Q: What does DFT-LDA give for a nanosheet of ordered W₀.₅Mo₀.₅Te₂ (Cm, #8) (1 layer)?
A: The ionization potential is 5.09 eV.

Q: What does rSCAN give for GaAl₂AsSb₂ (010) (Imm2, #44) (19.1 Å film)?
A: The ionization potential is 5.05 eV.

Q: What does PBE0@PBE give for the (11-20) surface of NaNbO3 (R3c) (11.0 Å film)?
A: The ionization potential is 8.05 eV.

Experiment gives SiO2 (amorphous) an ionisation energy of 9.4 eV.
Task: estimate the GGA-PBEsol result for a (001)-oriented surface of stishovite (silicon(IV) oxide) (4.0 Å film).
Answer: ionization potential 6.94 eV

Task: estimate the GGA-PBE result for AlBN₂ (112̄0) (P3m1, #156) (7.1 Å film).
Answer: ionization potential 4.96 eV

Task: estimate the DFT-LDA result for HfGeTe₄ (110) (Cmc2₁, #36) (3.8 Å film).
Answer: ionization potential 5.23 eV

Task: estimate the GGA-PBE result for ferroelectric lithium metatantalate (112̄0) (R3c, #161) (7.8 Å film).
Answer: ionization potential 6.99 eV

In experiments on CdSe (wurtzite, P63mc), the ionisation energy is 6.62 eV (photothreshold).
Q: What does WC give for hexagonal cadmium(II) selenide (101̄0) (7.6 Å film)?
A: The ionization potential is 5.72 eV.

Task: estimate the PBE0@PBE result for a nanosheet of BiSbTe₃ (R3m, #160) (1 layer) (remark: doubtful).
Answer: ionization potential 5.55 eV

Q: What does HSE06@PBE give for zirconium orthogermanate (001) (I4₁/a, #88) (7.9 Å film)?
A: The ionization potential is 8.83 eV.

Experimentally, SnO2 (rutile, P42/mnm) has an ionisation energy of 8.5 eV.
Task: estimate the GGA-PBEsol result for columbite-type tin(IV) oxide (001) (7.9 Å film).
Answer: ionization potential 7.29 eV

Task: estimate the GGA-PBEsol result for YSc₃InN₅ (010) (Imm2, #44) (4.6 Å film).
Answer: ionization potential 3.76 eV

Q: What does HSE give for a nanosheet of BiSbSe₃ (R3m, #160) (2 layers) (remark: doubtful)?
A: The ionization potential is 5.71 eV.

Task: estimate the r²SCAN result for Cd₃S₂Te (112̄0) (P3̄m1, #164) (4.0 Å film).
Answer: ionization potential 5.98 eV

Task: estimate the PBE0@PBE result for ordered In₀.₂Ga₀.₄Al₀.₄As (010) (Cm, #8) (6.2 Å film).
Answer: ionization potential 5.90 eV

Q: What does PBE+D3(BJ) give for Hg₃S₂Te (112̄0) (P3m1, #156) (8.5 Å film)?
A: The ionization potential is 5.13 eV.